Calculated properties

## hexagonal Nd2Ni2GeSi (P-6m2)
PET-OMat-S (machine-learned potential) results
G_Hill: 31.11 GPa
Young's modulus (Voigt–Reuss–Hill average): 83.84 GPa
c11: 142.7 GPa
c12: 92.97 GPa
c13: 64.85 GPa
c33: 110.8 GPa

## cubic Cu4AlSn (F-43m)
DFT-r2SCAN results
remark: doubtful
N(E) within ~0.2 eV of E_F: 0.266 states/eV per atom

## monoclinic dimagnesium tricarbide (Mg2C3) (C2/m), -1.5% biaxial strain in the (100) plane
DFT-r2SCAN results
computed E_gap: 2.19 eV

## InAlPSb (Pmm2), at 2 GPa
PBEsol+D3(BJ)+SOC results
computed E_gap: 0.22 eV

## trigonal ordered GaAs0.5Sb0.5 (P3m1), at 8 GPa
PET-OMAD-S (machine-learned potential) results
remark: without LO-TO splitting
ω_max(Γ): 286 cm^-1

## triclinic ScTe2 (P-1)
DFT (LDA) results
N(E) within ~0.4 eV of E_F: 0.292 states/eV per atom

## Hf2NbSe2Te4 (P3m1)
rVV10 results
atomic volume: 28.2 Å³ per atom

## hexagonal BaPtZn (P6_3/mmc)
DFT-r2SCAN results
lowest zone-centre optic mode frequency (negative when imaginary): 48.87 cm^-1
300 K lattice-scattering resistivity in the basal plane: 14.27 μΩ cm
phonon-induced electrical resistivity in the c direction at room temperature: 24.41 μΩ cm
electron-phonon coupling constant λ: 0.235
mean free path of electrons at room temperature: 14.26 nm

## rhombohedral Pd2PtTe3Se3 (R3)
rev-vdW-DF2 results
incompressibility: 62 GPa

## tetragonal CaIn2GaAl (I-4m2)
DFT-HSE06 results
N(E) within ~0.2 eV of E_F: 0.209 states/eV per atom

## InGaAl2P4 (Cm), -1.5% biaxial strain in the (001) plane
PBE0 results
computed E_gap: 2.75 eV

## CdCoNiPb (F-43m)
DFT-PBEsol results
elastic Debye temperature θ_D: 232.3 K

## cubic VCoSi (F-43m)
PET-OMat-S (machine-learned potential) results
atomic volume: 13.3 Å³ per atom
experiment: VCoSi (Pnma): volume = 12.23 Å³/atom (293 K, diffraction)

## orthorhombic tridymite (SiO2) (C2221), +0.8% uniaxial strain along [100]
DFT-PBEsol results
strain energy: 0.165 meV per atom
uniaxial normal stress (compression negative): 0.450 GPa

## orthorhombic AgCu5Sn2 (Amm2)
MACE-MPA-0 (machine-learned potential) results
lowest zone-centre optic mode frequency (negative when imaginary): 54.40 cm^-1

## rhombohedral In3Al2P2Sb3 (R3m)
MACE-MPA-0+D3(BJ) (machine-learned potential) results
lowest zone-centre optic mode frequency (negative when imaginary): 20.68 cm^-1